PET-OMAD-S+D3(BJ) (machine-learned potential) predicts that ZnGa2S4 (I-42m) has an E_form of -0.8 eV per atom.
GGA-PBE predicts that Ti2TaWN4 (P3m1) (-3% biaxial strain in the (0001) plane) has an electronic density of states near the Fermi level (within about 0.2 eV) of 0.382 states/eV per atom.
GGA-PBE gives CrLaGe3 (P63/mmc, no. 194) (spins alternating (10-10) planes) a V/N of 19 Å3/atom. As measured, CrLaGe3 (P63/mmc) has a volume of 19.20 Å³/atom (295 K, diffraction).
HSE06@PBE gives SnZn2GeN4 (Pc, no. 7) a calculated Eg of 2.0 eV.